Calculated properties

Task: estimate the PBE+D3(BJ) result for ordered W0.5Mo0.5SSe (Cm, monoclinic) (uniaxial [010] strain of +1.6%, laterally clamped).
Answer: calculated E_g (direct) 1.314 eV
Experimentally, W0.5Mo0.5SSe (alloy, P63/mmc) has an optical gap of 1.74 eV (nanostructure, UV-Vis absorbance).

Task: estimate the vdW-DF-cx result for Al2GaN2As (P21, monoclinic).
Answer: calculated E_g (direct) 2.009 eV